Computed values

silver bismuth selenide AgBiSe [Pnma]
functional: HSE06
remark: doubtful: it includes the strain energy of another functional's geometry
formation energy: -0.14 eV/atom

Ga$_2$AlBP$_4$ [R3m]
functional: PBEsol
remark: doubtful
static dielectric constant: 11.8

copper tin sulfide CuSnS$_3$ [R$\bar{3}$], [0001] axis strained uniaxially by -1.5%
functional: optB88-vdW
density of states within about 0.2 eV of the Fermi level: 0.733 states/eV per atom

hexagonal MnPtGa [P63/mmc]
functional: r²SCAN
volume: 15.1 Å³/atom
observed: volume 15.08 Å³/atom (diffraction)

strontium palladium tin silicide SrPdSn$_2$Si [I4mm]
functional: PBEsol
density of states within about 0.2 eV of the Fermi level: 0.311 states/eV per atom
shear modulus (Hill average): 29.57 GPa
Young's modulus (Hill average): 78.29 GPa
elastic constant C11: 102.2 GPa
elastic constant C12: 55.29 GPa
elastic constant C13: 60.29 GPa

intermetallic TiAg$_2$ [Cmcm], at the lattice parameters of TiCu$_2$
functional: AM05
computed band gap: 0.00 eV

Pb3SrO4 [Cmmm]
functional: HISS
volume: 17.4 Å³/atom

hafnium tin oxide HfSnO$_4$ [C2/c]
functional: HSE06
computed band gap: 4.93 eV

chromium tungsten antimonide CrWSb$_4$ [I422]
functional: PBEsol+SOC
density of states within about 0.4 eV of the Fermi level: 0.712 states/eV per atom
largest spin moment on one atom: 2.586 μB
largest orbital moment on one atom, in size: 0.020 μB

potassium silver antimonide K$_2$AgSb [Cmcm], uniaxial ε_[100] = -2.25%, ε$_⊥$ = 0
functional: PBEsol
remark: without LO-TO splitting
highest zone-center phonon frequency: 198 cm-1

iridium antimonide IrSb$_2$ [Fm$\bar{3}$m]
functional: r²SCAN
electron-phonon coupling constant λ: 0.523
electrons' mean free path at 300 K: 9.115 nm

Ca$_3$SeO$_6$ [R$\bar{3}$]
functional: HSE06+BSE
binding energy of the lowest direct exciton: 1.651 eV
refractive index at 589 nm with excitons: 1.932